Calculated properties

(001) Al₂Zn₃Pd₂ surface (C2/m, no. 12), thickness t = 12.6 Å
functional: LDA
remark: doubtful: it includes the strain energy of another functional's geometry
surface energy per unit area: 1.8 J/m2

K₂TeIBr₃ (Fmm2, no. 42)
functional: PBEsol
harmonic mean of the directional hole effective masses: 2.101 m_e
polycrystalline shear modulus in the Voigt-Reuss-Hill approximation: 5.35 GPa
Hill Young's modulus E_H: 13.73 GPa
maximum zone-centre vibrational frequency of the computational cell: 163.8 cm^-1
mixing enthalpy with respect to I4/mmm K₂TeI₄ and I4/mmm K₂TeBr₄: 3.918 meV/atom
ν_VRH: 0.284

(112̄0) Cu₂NiBa surface (R3̄m, no. 166), thickness t = 8.3 Å
functional: r2SCAN+rVV10
work function: 3.0 eV

AgLaCaSe₃ (P2₁/m, no. 11)
functional: PBEsol
calculated band gap: 0.8 eV

CuAg₈ (R3̄, no. 148)
functional: MEAM (force field)
volume: 16 Å³/atom

Ti2CoNi2Si4 (P3m1), (11-20) surface, 7.7 Å film
functional: BEEF-vdW
remark: doubtful: it includes the strain energy of another functional's geometry
surface energy per unit area: 2.0 J/m2

(001) VCa₃N₃ surface (Cmcm, no. 63), thickness t = 7.5 Å
functional: HSE06
EA: 2.6 eV

NbTi₂Si₆ (C222, no. 21)
functional: MACE-MPA-0 (machine-learned potential)
lowest ω_opt(Γ) (< 0 if imaginary): 164.2 cm^-1

TiVRhGa (F-43m)
functional: PBEsol
DOS within ~0.2 eV of E_F: 0.268 states/eV per atom
average Fermi velocity: 2.075 10⁵ m/s
spin polarization near E_F: -69.12 %
polycrystalline shear modulus in the Voigt-Reuss-Hill approximation: 91.78 GPa
Hill Young's modulus E_H: 235.6 GPa
elastic stiffness constant C11: 267.3 GPa

Li2O (Pnma), Cr substituting for Li (3-fold site), 1 in 32
functional: DD-r2SCANH
calculated widest gap in the density of states around E_F: 5.349 eV
calculated gap between the highest occupied and lowest unoccupied levels: 5.349 eV
total magnetic moment per cell: 5 μB
maximum atom-resolved spin moment: 3.856 μB
measured: undoped Li2O (Fm-3m): band gap = 8.0 eV

ordered Zr₀.₅Ti₁.₅Ge (Fmm2, no. 42)
functional: PET-OMAD-S (machine-learned potential)
polycrystalline shear modulus in the Voigt-Reuss-Hill approximation: 55.07 GPa
Hill Young's modulus E_H: 143.5 GPa
elastic stiffness constant C11: 153.7 GPa
elastic stiffness constant C12: 117.9 GPa
elastic stiffness constant C13: 76.54 GPa
elastic stiffness constant C33: 248.4 GPa

RbScTe2 (P63/mmc), neutral Rb interstitial, 32-atom cell, from the pure elements
functional: r2SCAN
energy of formation: 1.4 eV